Computed values

| formula | space group | system | experimental value | method | remark | result |
|---|---|---|---|---|---|---|
| orthorhombic silver indium selenide | Ama2, no. 40 | - | - | MACE-MPA-0 (machine-learned potential) | - | lowest optical phonon frequency at Γ (imaginary shown as negative) 15.70 1/cm |
| InGa2TeSe2 | - | 2D form, +2% in-plane uniaxial strain perpendicular to the shortest lattice vector | - | SCAN | doubtful | ionization energy 5.4 eV |
| monoclinic C5H10N2O5 | C2/c, no. 15 | under an applied pressure of 1 GPa | C5H10N2O5 (C2/c) at ambient pressure: volume 8.90 Å³/atom (150 K, diffraction) | r2SCAN+D3(BJ) | - | mean atomic volume 8 Å3/atom |
| trigonal Ag2CeN2 | P-3m1, no. 164 | (0001)-plane biaxial strain: +2.4% | - | r2SCAN | - | E_strain 9.663 meV atom⁻¹; average in-plane stress (tensile positive) 4.430 GPa |
| tetragonal TaFe6Ga | P4/mmm, no. 123 | +3% axial strain in the [001] direction | - | TM | - | calculated VBM–CBM gap 0.0 eV |
| cubic Laves phase lanthanum dialuminide | - | - | Debye temperature 352 K (calorimetric, low-temperature heat capacity) | PBEsol | - | Hill-averaged Poisson ratio 0.225; polycrystalline longitudinal sound velocity 5.271 km s⁻¹; transverse sound velocity v_t of the polycrystalline aggregate 3.142 km s⁻¹; Debye temperature derived from elastic moduli 370.6 K |
| AlB2-type hafnium diboride | - | +3% axial strain in the [0001] direction | - | r2SCAN | without LO-TO splitting | ω_max(Γ) 833 1/cm |
| tetragonal MoPt4Ni3 | I4/mmm, no. 139 | under an applied pressure of 6 GPa | - | PBEsol | - | mean atomic volume 13 Å3/atom |
| monoclinic SnSi4O9 | C2, no. 5 | - | - | HISS | - | mean atomic volume 11 Å3/atom |
| Sr5N2Se2 | C2/m | at 2 GPa | - | HSE06 | - | lattice constant a 13.92 Å; lattice parameter b 5.031 Å; lattice constant c 7.912 Å; ρ 4.529 g cm⁻³; avg. NN distance r_NN 2.640 Å; minimum first-shell coordination distance d_min of N 2.456 Å |
| monoclinic Pb7Si2C3 | Cm, no. 8 | - | - | OFR2 | - | calculated VBM–CBM gap 0.0 eV |
| monoclinic ZrW2MoSi4 | C2/m, no. 12 | - | - | PBEsol | - | ΔH_f -0.1 eV/atom |